formula  symmetry  functional  result  experiment
ordered Ga₀.₂₅Al₀.₇₅  Pm-3m, #221  DFT-r2SCAN  net magnetic moment μ 0.00 μ_B/atom  -
Cs₂SiF₆  Fm-3m, #225  r²SCAN, of the electrons alone, at long wavelengths  RI 1.403; birefringence δ 0.000  refractive index = 1.38 (at 589.3 nm)
Nb3In  Pm-3n  DFT-r2SCAN  net magnetic moment μ 0.00 μ_B/atom  -
zinc-blende BeTe  -  DFT-r2SCAN  ΔH_f -0.47 eV per atom  -